Calculated properties

At the optB88-vdW level, CaPdAg (Imma) shows a volume of 21 A^3/atom. At the DFT-HSE06 level, Mn2As (P4/nmm) (+1% [100] uniaxial strain) shows a volume of 18 A^3/atom. Experiment gives unstrained Mn2As (P4/nmm) a volume of 14.86 Å³/atom (diffraction). According to DFT-PBEsol, Hg2Zn3SSe4 (R3m) has a volume of 24 A^3/atom. According to BLYP, K2Li4BiSb (Pmm2) has a volume of 30 A^3/atom. At the DFT-r2SCAN level, Ca2ZrO4 (Pbam) shows an E_f of -3.5 eV atom⁻¹. At the PBEsol+DMFT level, WHfNbO6 (P1) (at the lattice parameters of WHfTiO6) shows a maximum dynamically screened moment of a d shell in the paramagnetic state of 0.323 μB, a max. instantaneous d moment of 1.450 μB and a quasiparticle mass enhancement of 1.175. At the DFT-PBEsol level, In2Al2N3Sb (Pm) ((100) plane strained biaxially by +3%, remaining dimensions unchanged) shows a D(E) averaged from about 0.2 eV below to about 0.2 eV above EF of 0.195 states/eV per atom, a strain energy Es of 20.76 meV per atom and a direction-averaged in-plane stress σip (positive for tension) of 6.189 GPa. According to DFT-HSE06, Y2CuSn (P4/mmm) (at the lattice parameters of Y2AgSn) has a lowest ω_opt(Γ) (< 0 if imaginary) of 35.55 cm-1. According to PET-MAD-S 1.6 (machine-learned potential), TaNbMo6 (P4/mmm) (+2% biaxial strain in the (100) plane) has a lowest ω_opt(Γ) (< 0 if imaginary) of 104.3 cm-1. According to r2SCAN+SOC, RuPt2AuAl2 (P-4m2) has a volume of 17 A^3/atom. According to DFT-PBEsol, GaAl3Sb4 (I-42m) has a compression modulus of 53 GPa. According to DFT-PBEsol, Ga3PAs2 (I-4m2) (+2.4% biaxial strain parallel to (001)) has a strain energy Es of 8.733 meV per atom and a direction-averaged in-plane stress σip (positive for tension) of 2.694 GPa. According to GFN1-xTB (tight binding), Ga4PAs2Sb (R3m) has a lowest ω_opt(Γ) (< 0 if imaginary) of 27.33 cm-1. According to DFT-r2SCAN, PbSi4C (Imm2) (-3.6% [010] uniaxial strain) has a lattice parameter b of 3.749 Å, a D_calc of 4.856 g/cm³, a mean distance to the closest neighbouring atom of 2.196 Å and an average Poisson strain of 0.902 %. According to DFT-r2SCAN, BiSeO (I4/mmm) (2 GPa) has a lowest ω_opt(Γ) (< 0 if imaginary) of 52.81 cm-1. At the DFT-PBEsol level, CaAl2O4 (Fd-3m) shows a lowest ω_opt(Γ) (< 0 if imaginary) of 229.4 cm-1, a mean electronic dielectric constant ε∞ of 3.389, a n∞ (orientational average) of 1.841 and a birefringence Δn (ne − no) of 0.000. As measured, CaAl2O4 (P21/c) has a refractive index of 1.643 (at 589 nm, single value) and a size of the birefringence of 0.02 (single crystal, at 589 nm). According to DFT-PBEsol, Ta2NbC2Si (I4mm) has a volume of 14 A^3/atom. According to DFT-HSE06, Na5LiO6 (R32) (remark: doubtful: the cell and its end members may not have kept one structure) has a mixing enthalpy with respect to P-6m2 LiO and P-6m2 NaO of 70.56 meV per atom. According to HSE12s, Nb2Pd (Fmmm) (+1% biaxial strain in the (100) plane, other dimensions held) has a D(E) averaged from about 0.2 eV below to about 0.2 eV above EF of 0.582 states/eV per atom, an average Fermi velocity of 5.982 10⁵ m/s, a strain energy Es of 4.265 meV per atom and a direction-averaged in-plane stress σip (positive for tension) of 3.973 GPa. According to AM05, TaWRu6 (P4/mmm) has a volume of 14 A^3/atom. At the DFT-PBEsol level, Cd3Hg2S4Te (Imm2) shows a lowest ω_opt(Γ) (< 0 if imaginary) of 17.77 cm-1. According to MS1, PdSbAs (Pmn2_1) has a D(E) averaged from about 0.2 eV below to about 0.2 eV above EF of 0.385 states/eV per atom. According to BEEF-vdW, Sc2Co4BCSi2 (Amm2) has an E_f of -0.5 eV atom⁻¹. At the DFT-r2SCAN level, Pt4Pd3Al (I4/mmm) (remark: without LO-TO splitting) shows a maximum zone-center phonon frequency (no LO-TO splitting) of 252 cm-1.